First-principles data

AgCu₃O₄ (space group P4₂/m); r2SCAN+U (remark: without scattering by spins); r2SCAN+U phonon thermal conductivity in the a direction at room temperature from Boltzmann transport theory: 19.28 W/(m K); lattice thermal conductivity along the b axis at room temperature (BTE, r2SCAN+U): 19.28 W/(m K); r²SCAN+U Boltzmann transport lattice thermal conductivity κ_lat along [001] at room temperature: 22.79 W/(m K); largest principal value of the r2SCAN+U BTE lattice thermal conductivity tensor at room temperature: 22.79 W/(m K); r2SCAN+U BTE mean phonon thermal conductivity at room temperature neglecting phonon-isotope scattering: 20.89 W/(m K)
Ta2O3(SeO3)2 (space group C2/m); DFT-HSE06; computed energy gap: 4.13 eV
Ag₂SnTeS₂ (space group Imm2); r2SCAN+rVV10; formation energy: -0.23 eV atom⁻¹
LaCo4Sn3Sb9 (space group P1); r2SCAN+rVV10; modulus of elasticity in shear: 67 GPa; Young's modulus (Y): 163 GPa
ScCu₂Si₂ (space group I4/mmm); DFT-r2SCAN; density: 5.23 g/cc; energy above the convex hull of competing phases: -35 meV per atom; cohesive energy: 4.76 eV atom⁻¹; DOS at the Fermi level: 0.20 per eV per atom
Ag₂MgSnTe₄ (space group I4̄); DFT-r2SCAN; magnetization M: 0.00 Bohr magnetons per atom
GaAlN₂ (space group Pmc2₁), gap: HSE06, wavelength: 589, thickness: 500; r2SCAN with independent particles and HSE06's gap; difference in optical absorption threshold between polarizations: 0.06 eV; α(589 nm): 0.00 per μm; photovoltaic efficiency limit for an absorber thickness of 500 nm: 0.0 %; high-frequency dielectric constant ε∞ in the independent-particle approximation: 4.43; Abbe no.: 35.2 [experimental value: Al0.5Ga0.5N (alloy, P63mc): electronic permittivity = 4.4 (film, in the basal plane, infrared ellipsometry)]
TaWSi₄(111) slab (space group P4/mmm); DFT-r2SCAN; γ_surf: 2.56 J/m²
Fe₄Ni (space group I4/m); OFR2; maximum on-site magnetic moment: 2.64 μB; saturation magnetic polarisation Js: 2.31 T; magnitude of the spin polarisation of the Fermi-level density of states: 57 %; ferromagnetic stabilization energy relative to the lowest competing magnetic order: 93 meV per magnetic atom [experimental value: Fe0.8Ni0.2 (alloy): saturation moment per atom = 2.22 μB]
Sr₄Ag₂HgCd₃V₆O₂₄ (space group C2/c); DFT-r2SCAN; density: 5.37 g/cc; energy above the convex hull of competing phases: 11 meV per atom; cohesive energy: 5.18 eV atom⁻¹
CdZn₂I₆ (space group Fdd2); r2SCAN+rVV10; volume: 41.9 Å³ per atom
Ba₂Zn₂TiN₄ (space group P4₂/mcm); r2SCAN+rVV10; formation energy: -0.83 eV atom⁻¹
HgCd₂SeS₂ (space group Cmc2₁); strained cells' stresses (r2SCAN+rVV10); longitudinal elastic modulus (AMSET input): 79 GPa
Fe₃Ni₂Pd₆Si₂ (space group I4̄3m); DFT-r2SCAN; modulus of elasticity in shear: 62 GPa; Young's modulus (Y): 167 GPa
Al₂BiSb₂ (space group P3m1), gap: HSE06, wavelength: 365, period: 100, width: 30, height: 150; r2SCAN, with independent particles; n (film, λ = 365 nm): 4.10; imaginary refractive index k of the film at 365 nm: 2.36
Cs2NiGaO4 (space group I-4); r2SCAN+U; maximum on-site magnetic moment: 1.94 μB; saturation magnetic polarisation Js: 0.00 T; ferromagnetic stabilization energy relative to the lowest competing magnetic order: -6 meV per magnetic atom
Hf₂Rh₅PtB (space group Cm); r2SCAN, quasi-harmonic to first order; r2SCAN-calculated average linear thermal expansivity at room temperature: 8.3 ppm/°C; linear thermal expansivity α averaged from 300 K to 1000 K using the r2SCAN meta-GGA: 8.8 ppm/°C; r2SCAN-calculated mean Grüneisen constant at room temperature: 2.14; r2SCAN thermal pressure coefficient at room temperature: 5.69 MPa/K
MgAg₄ (space group I4/m); DFT-r2SCAN; smallest principal value of the phonon-limited resistivity tensor at room temperature: 2.86 μΩ-cm; ρ_max/ρ_min over crystal directions: 1.06; ρph(77 K) from Ziman's formula with r2SCAN: 0.55 μΩ-cm; r2SCAN phonon-limited TCR at room temperature: 0.351 % per K; τ_Drude (300 K, r2SCAN): 22.6 fs; r2SCAN plasma frequency: 8.62 eV
IrB (iridium monoboride) (space group F4̄3m); HSE06+D3; computed direct band gap: 0.56 eV; computed electronic band gap Eg with SOC included: 0.06 eV; density: 13.58 g/cc; energy above the convex hull of competing phases: 456 meV per atom
TiP₂O₇ (titanium pyrophosphate) (space group Pba2); DFT-HSE06; computed direct band gap: 5.39 eV
LiWO₂ (space group C2/c); r2SCAN+U; magnetization M: 0.00 Bohr magnetons per atom
SiS₂ (silicon disulfide) (space group I4₁/a), wavelength: 248, thickness: 2000, diameter: 50, bias: 3, gap: HSE06, bands: semilocal; HSE06, without spin-orbit coupling; computed bandgap of the photodiode absorber: 4.33 eV
wolframite indium tantalate; DFT-r2SCAN; electronic contribution to the dielectric constant from r2SCAN: 4.49
La₄Ni₅Cu₂ (space group P2/m); DFT-r2SCAN; room-temperature resistivity: 47.5 μΩ-cm
Sc₃GaC (space group Pm3̄m); DFT-r2SCAN; density: 4.04 g/cc; energy above the convex hull of competing phases: -154 meV per atom; cohesive energy: 5.29 eV atom⁻¹; DOS at the Fermi level: 0.07 per eV per atom
YSbS₃(101) slab (space group Pnma); DFT-r2SCAN; γ_surf: 0.38 J/m²
LiAlTi₂N₄ (space group P2/m); DFT-r2SCAN; volume: 9.0 Å³ per atom
rhombohedral aluminum carbide (space group R3̄m); G₀W₀@r2SCAN; electron Fermi-surface complexity factor from one-shot GW: 3.8; G0W0 electron effective mass along the lightest direction: 0.29 m₀; G₀W₀ conduction-band effective mass in the heavy-mass direction: 0.92 m₀; assured electron complexity factor (G0W0): 3.8; assured electron density-of-states effective mass (G0W0): 0.90 m₀
KUS₃ (space group P6₃/mmc); r2SCAN with independent particles and HSE06's gap, at long wavelengths; long-wavelength birefringence in the independent-particle approximation: 0.254; static refractive index in the independent-particle approximation: 2.46
KWN₂ (space group P4/nmm); DFT-r2SCAN; lowest principal plasma energy: 0.38 eV; ratio of the second-largest to the largest principal plasma energy: 1; solar absorptance αs (flat surface): 73 %; light transmittance τv of a layer of thickness 10 nm under daylight illumination: 68 %; quasi-static Q_LSPR (−ε1/ε2) at 633 nm: 0.00; R(633 nm): 19 %
NaSr₆Mg₂₃ (space group Fm3̄m); DFT-r2SCAN; volume: 28.4 Å³ per atom
NiPdO3 (space group R-3); DFT-r2SCAN; magnetization M: 0.00 Bohr magnetons per atom